Calculated properties

Crystal  Space group  Case  expt.  Functional  Calculated band gap [eV]
Hf3Zr3FeSb2  P-62m  -  -  HSE03+SOC  0.00
CoSi2Zr2  C2/m  -  -  OFR2  0.00
Br5CrLi2  Cm  -  -  HSE06  2.32
barium dititanate  Pnma  +0.75% biaxial strain in the (100) plane  unstrained BaTi2O5 (C2): band gap = 3.4 eV (single crystal, optical absorption edge)  HSE06  4.44
AuCuLi8  I4_1/a  +0.5% biaxial strain in the (001) plane  -  HSE12s  0.00
InGaPSb  P2221  +3% biaxial strain in the (001) plane, other dimensions held  -  r2SCAN  0.00
Sc2VAsO8  Amm2  -  -  evGW0@r2SCAN  6.32
HfSe3Zn  R-3  at 6 GPa  -  WC  0.64